We ran HSE06 on Zn3HgSn3S7 [R3m] and found that its atomic volume is 26.5 Å3/atom.
We ran r2SCAN+D3(BJ) on C3H12AlN [R3m] and found that its atomic volume is 9.0 Å3/atom.
When AlNi4U [F-43m] is calculated with PBEsol, the atomic volume is 13.0 Å3/atom.
When Pt2Zn [Fd-3m] is calculated with r2SCAN+SOC, the atomic volume is 16.7 Å3/atom.
When In2Ba3As2P2 [Cm] (-1.5% biaxial strain in the (001) plane) is calculated with HSE06, the atomic volume is 30.2 Å3/atom.
We ran MACE-MPA-0 (machine-learned potential) on CoPtFe5 [R3m] and found that its atomic volume is 12.7 Å3/atom.
When Pt3Co (Pm-3m) is measured, the volume is 14.06 Å³/atom (diffraction). When Pt3Co [P4/nmm] is calculated with r2SCAN (remark: doubtful), the atomic volume is 14.3 Å3/atom.
In experiments on Te (P3121) at ambient pressure, the volume is 33.99 Å³/atom (diffraction). When Te [R-3] (at 1 GPa) is calculated with r2SCAN, the atomic volume is 34.5 Å3/atom.
We ran HSE06+D3 on C4H20Cl6Ir2O6 [P-1] (-1.5% uniaxial strain along [100]) and found that its atomic volume is 11.0 Å3/atom.
We ran PET-OMat-S (machine-learned potential) on CaCuBi [P63/mmc] and found that its atomic volume is 25.1 Å3/atom.
We ran PBEsol on RhMoTi2 [P4/mmm] (P4/mmm order with 67% unlike pairs) and found that its atomic volume is 14.7 Å3/atom.
As measured, MnTiO3 (R-3) at ambient pressure has a volume of 10.89 Å³/atom (diffraction). When MnTiO3 [R3c] (at 2.5 GPa) is calculated with rigid-ion Morse (force field), the atomic volume is 10.6 Å3/atom.
When C6H23N3NiO7Se [P-1] is calculated with rVV10, the atomic volume is 8.4 Å3/atom.
When NiHf3 [Cmcm] is calculated with r2SCAN, the atomic volume is 19.2 Å3/atom.
When Ta2ZnTiLa2O2 [P-4m2] is calculated with GAM, the atomic volume is 21.5 Å3/atom.
When Mo7Rh6 [R-3m] is calculated with r2SCAN, the atomic volume is 15.0 Å3/atom.
When Sn2Pb2STe3 [Pmmm] is calculated with AM05, the atomic volume is 30.8 Å3/atom.
We ran r2SCAN+rVV10 on NbCr2Te6 [P-31m] (remark: not the ground state) and found that its atomic volume is 27.3 Å3/atom.
When AuAgPt6 [P4/mmm] (-1.5% biaxial strain in the (001) plane) is calculated with PET-OMat-S (machine-learned potential), the atomic volume is 15.9 Å3/atom.
When Cd3SiS2F6 [P-3m1] is calculated with HSE06+D3, the atomic volume is 17.4 Å3/atom.
When CaPd4O8 [R-3m] (-3% biaxial strain in the (0001) plane) is calculated with MACE-MPA-0 (machine-learned potential), the atomic volume is 13.9 Å3/atom.
In experiments on AlNa3F6 (P21/c) at ambient pressure, the volume is 11.74 Å³/atom (diffraction). When AlNa3F6 [I4/mmm] (at 5 GPa) is calculated with TPSS, the atomic volume is 13.3 Å3/atom.
When Zn2Hg2SnS5 [C222_1] is calculated with PBEsol, the atomic volume is 24.0 Å3/atom.
We ran r2SCAN+rVV10 on Rb3MnCl5 [I4/mcm] and found that its atomic volume is 29.8 Å3/atom.